[r2SCAN+rVV10] Au2 I3 Tl1 [P-421m, #113]: V/N = 34.7 Å³/atom
[r²SCAN] Heusler Fe2TiSn, no spin: V/N = 13.4 Å³/atom; vs measured: Fe2TiSn (Fm-3m): volume = 14.01 Å³/atom (diffraction)
[r2SCAN+rVV10] Cl7 Na3 Th1 [P63mc, #186], species: Cl2: energy required to liberate one Cl2 molecule = 6.47 eV per molecule, relative mass loss Δm/m0 for the first Cl2 release step = 25.8 %
[r2SCAN+rVV10] B1 Ta3 Te4 W1 [Ima2, #46], no spin: V/N = 24.5 Å³/atom
[r2SCAN+U] F6 Fe2 Li1 [P321, #150]: largest atom-resolved magnetic moment = 4.08 μ_B, spontaneous magnetization = 0.64 T, magnetic energy difference ΔE = E_other − EFM (lowest-energy other order) = -17.8 meV per magnetic atom
[r2SCAN+U] F15 Hg2 Ni3 [P1, #1] (remark: the magnetic order is undecided): largest atom-resolved magnetic moment = 1.02 μ_B, spontaneous magnetization = 0.05 T, magnetic energy difference ΔE = E_other − EFM (lowest-energy other order) = 0.0 meV per magnetic atom
[r2SCAN+rVV10] Cu1 K1 Se4 Y2 [Cmcm, #63]: formation enthalpy = -1.77 eV/atom
[r2SCAN+rVV10] Bi1 Ca1 Cs1 [Pnma, #62]: V/N = 40.9 Å³/atom
[GGA-PBE] I1 La2 Mn1 [Fd-3m, #227]: formation enthalpy = -0.19 eV/atom
[GGA-PBE] B1 Ir6 Ta2 [Fm-3m, #225]: magnetic moment = 0.00 μ_B/atom
[r2SCAN+U] Fe1 O2 Rb1 [I-42d, #122]: magnetic moment = 0.00 μ_B/atom
[an optimally tuned hybrid (PBE-based)] Cu1 Rb2 S4 Ta1 [C2, #5]: short-range HFX fraction αSR (tuned) = 28.0 %, position variance ⟨r²⟩ − ⟨r⟩² of the tuning Wannier function = 2.29 Å²
[HSE06] BeCO3 [P4122]: calculated band gap = 8.10 eV
[HSE06] Ba1 Se3 Ti1 [P63mc, #186]: calculated minimum direct band gap = 0.08 eV; vs measured: Ba1 Se3 Ti1 (P31c): band gap = 0.2 eV (lowest absorption edge in polarised infrared transmission)
[optB86b-vdW] Cu1 Na1 Se1 [P4/nmm, #129]: ρ_calc = 4.88 g/cm³, decomposition energy ΔEd (compound minus competing phases) = 35 meV atom⁻¹
[r²SCAN] O2 Pb1 [P-3m1, #164], no spin: formation enthalpy = -0.82 eV/atom; vs measured: O2 Pb1 (P42/mnm): formation enthalpy = -66.3 kcal/mol, or -0.958 eV/atom (298 K)